[GGA-PBEsol] RhPt₄, thin (110)-oriented layer, thickness ≈ 9 Å, indexed as {210} in the underlying cubic cell: a-axis length = 3.887 angstrom, b-axis length = 8.700 angstrom, average nearest-neighbor distance = 2.654 angstrom, thickness between the outermost atoms = 7.463 angstrom
[GGA-PBEsol] CrPS₃Te, manganese incorporated on the chromium sublattice (MnCr) in a sheet, 1 of 6 replaced: a-axis length = 7.415 angstrom, b-axis length = 11.76 angstrom, thickness between the outermost atoms = 3.541 angstrom, mean dopant–neighbour distance over the 8 closest atoms = 2.582 angstrom, relative change in area per atom = -0.296 %
[r²SCAN] CoNiSi₄ (Pmmn), copper incorporated on the cobalt sublattice (CuCo), 1 of 4 replaced: a-axis length = 3.790 angstrom, b-axis length = 5.363 angstrom, length of lattice vector c = 7.567 angstrom, mean dopant–neighbour distance over the 8 closest atoms = 2.369 angstrom, relative change in mean atomic volume = 1.446 %
[r²SCAN] Zr₆GaBi (Pm3̄), germanium incorporated on the gallium sublattice (GeGa), 1 of 4 replaced: a-axis length = 5.596 angstrom, mean dopant–neighbour distance over the 12 closest atoms = 3.087 angstrom, relative change in mean atomic volume = -0.212 %
[HSE] lithium manganese dioxide (Fddd): a-axis length = 7.925 angstrom, b-axis length = 7.957 angstrom, length of lattice vector c = 9.341 angstrom
[r²SCAN] Tl3AsSe3 (R3m): a-axis length = 10.08 angstrom, length of lattice vector c = 7.191 angstrom, density = 7.284 g cm⁻³, average nearest-neighbor distance = 2.733 angstrom, mean nearest-neighbor distance dNN(Se) = 2.402 angstrom; vs measured: a = 9.87, c = 7.094 Å (single crystal, single-crystal X-ray diffraction), density 7.7 g/cm³
[r²SCAN] Sb₄Te₃ (R3̄m): a-axis length = 4.315 angstrom, length of lattice vector c = 43.42 angstrom; vs measured: a = 4.26, c = 41.55 Å (laitakarite type)
[r²SCAN] YCu3Al2 (Cmmm): a-axis length = 5.238 angstrom, b-axis length = 8.746 angstrom, length of lattice vector c = 4.102 angstrom
[GGA-PBEsol] α-dititanium trioxide: a-axis length = 5.040 angstrom, length of lattice vector c = 13.87 angstrom, density = 4.692 g cm⁻³, average nearest-neighbor distance = 1.999 angstrom, mean Ti–neighbor distance (6 nearest neighbors) = 2.026 angstrom; vs measured: a = 5.148, c = 13.636 Å (298 K), density 4.6 g/cm³ (hexagonal, theoretical density)
[r²SCAN] cubic magnesium dioxide, tantalum incorporated on the magnesium sublattice (TaMg), 1 of 8 replaced: a-axis length = 4.914 angstrom, mean dopant–neighbour distance over the 6 closest atoms = 2.030 angstrom, relative change in mean atomic volume = 5.568 %
[r²SCAN] Pt₂PdGe (Fmmm): a-axis length = 7.705 angstrom, b-axis length = 7.802 angstrom, length of lattice vector c = 8.037 angstrom
[GGA-PBEsol] YCu₂O₄ (I4₁/a), gadolinium incorporated on the yttrium sublattice (GdY), 1 of 4 replaced: a-axis length = 5.622 angstrom, length of lattice vector c = 9.538 angstrom, mean dopant–neighbour distance over the 8 closest atoms = 2.390 angstrom, relative change in mean atomic volume = 0.617 %
[GGA-PBEsol] MgRh2Zn2, (100) film, about 14 Å thick (on the ordered crystal's own axes): a-axis length = 3.035 angstrom, b-axis length = 6.888 angstrom, average nearest-neighbor distance = 2.550 angstrom, thickness between the outermost atoms = 12.89 angstrom
[r²SCAN] Zr₃AlN (Cmcm), hafnium incorporated on the zirconium sublattice (HfZr) (14-fold site), Hf doping level: 8.33%: a-axis length = 3.367 angstrom, b-axis length = 11.54 angstrom, length of lattice vector c = 8.964 angstrom, mean dopant–neighbour distance over the 2 closest atoms = 2.272 angstrom, relative change in mean atomic volume = -0.431 %
[HSE] MnBiVO₅ (P1̄), molybdenum incorporated on the vanadium sublattice (Mo(V)), 1 of 4 replaced: a-axis length = 5.411 angstrom, b-axis length = 7.015 angstrom, length of lattice vector c = 7.025 angstrom, mean dopant–neighbour distance over the 4 closest atoms = 1.821 angstrom, relative change in mean atomic volume = 0.988 %
[r²SCAN] Y2Pd4ZnSi3 (P-4m2), Cd substituting for Zn, 1 in 4: a-axis length = 4.163 angstrom, length of lattice vector c = 10.09 angstrom, mean dopant–neighbour distance over the 4 closest atoms = 2.604 angstrom, relative change in mean atomic volume = 1.009 %
[r²SCAN] wurtz-stannite Ag₂CdSnS₄, tantalum incorporated on the tin sublattice (TaSn), 1 of 4 replaced: a-axis length = 8.110 angstrom, b-axis length = 7.158 angstrom, length of lattice vector c = 6.790 angstrom, mean dopant–neighbour distance over the 4 closest atoms = 2.299 angstrom, relative change in mean atomic volume = 0.176 %
[r²SCAN] GeSiO₄ (Cmmm): a-axis length = 6.045 angstrom, b-axis length = 6.111 angstrom, length of lattice vector c = 2.770 angstrom
[HSE06+D3] 3R-gallium monoselenide: a-axis length = 3.763 angstrom, length of lattice vector c = 24.68 angstrom; vs measured: a = 3.74, c = 23.86 Å (hexagonal, c = 23.86 polytype)
[r²SCAN] La₄RuZn₂ (C2/m), nickel incorporated on the ruthenium sublattice (NiRu), 1 of 4 replaced: a-axis length = 11.78 angstrom, b-axis length = 5.245 angstrom, length of lattice vector c = 7.878 angstrom, mean dopant–neighbour distance over the 8 closest atoms = 2.906 angstrom, relative change in mean atomic volume = -0.556 %
[GGA-PBEsol] Zr4Ag (I4/m): a-axis length = 7.101 angstrom, length of lattice vector c = 4.145 angstrom, density = 7.513 g cm⁻³, average nearest-neighbor distance = 3.000 angstrom, shortest interatomic distance = 2.978 angstrom
[GGA-PBEsol] AuIn2 (Fm-3m): a-axis length = 6.538 angstrom; vs measured: a = 6.502 Å (fluorite)
[r²SCAN] InGa₂As₃ (C222₁): a-axis length = 5.831 angstrom, b-axis length = 17.37 angstrom, length of lattice vector c = 5.815 angstrom
[r²SCAN] manganese distannide (I4/mcm), beryllium incorporated on the tin sublattice (BeSn), 1 of 16 replaced: a-axis length = 6.747 angstrom, length of lattice vector c = 5.649 angstrom, mean dopant–neighbour distance over the 15 closest atoms = 3.399 angstrom, relative change in mean atomic volume = 0.021 %
[r²SCAN] scandium monogermanide (P2₁/m): a-axis length = 4.020 angstrom, b-axis length = 3.767 angstrom, length of lattice vector c = 5.431 angstrom, density = 5.111 g cm⁻³, average nearest-neighbor distance = 2.688 angstrom, mean Ge–neighbor distance (2 nearest neighbors) = 2.613 angstrom
[r²SCAN] Ir₂CuO₆ (P4₂/mnm): a-axis length = 4.464 angstrom, length of lattice vector c = 9.340 angstrom
[r²SCAN] CoNi₃Cu₂Al₆ (Amm2): a-axis length = 2.861 angstrom, b-axis length = 5.841 angstrom, length of lattice vector c = 17.25 angstrom
[GGA-PBEsol] La₂SnO, thin (001)-oriented layer, with a thickness of about 9 Å, orientation given in the ordered crystal's own axes: a-axis length = 4.714 angstrom, average nearest-neighbor distance = 2.588 angstrom, thickness between the outermost atoms = 6.121 angstrom
[r²SCAN] MgAg₂TeSe₄ (Imma), lithium incorporated on the magnesium sublattice (LiMg), 1 of 4 replaced: a-axis length = 7.917 angstrom, b-axis length = 7.973 angstrom, length of lattice vector c = 11.30 angstrom, mean dopant–neighbour distance over the 6 closest atoms = 2.818 angstrom, relative change in mean atomic volume = -0.524 %
[r²SCAN] FrRhF₆ (R3̄): a-axis length = 7.923 angstrom, length of lattice vector c = 8.094 angstrom, density = 4.981 g cm⁻³, average nearest-neighbor distance = 2.033 angstrom, shortest interatomic distance = 1.869 angstrom
[GGA-PBEsol] NbTi₃Si₃Ge (Pm): a-axis length = 4.404 angstrom, b-axis length = 3.581 angstrom, length of lattice vector c = 7.532 angstrom
[r²SCAN] In₄NAs₃ (P4̄m2), silicon incorporated on the nitrogen sublattice (SiN), 1 of 4 replaced: a-axis length = 4.204 angstrom, length of lattice vector c = 11.58 angstrom, mean dopant–neighbour distance over the 4 closest atoms = 2.621 angstrom, relative change in mean atomic volume = 3.865 %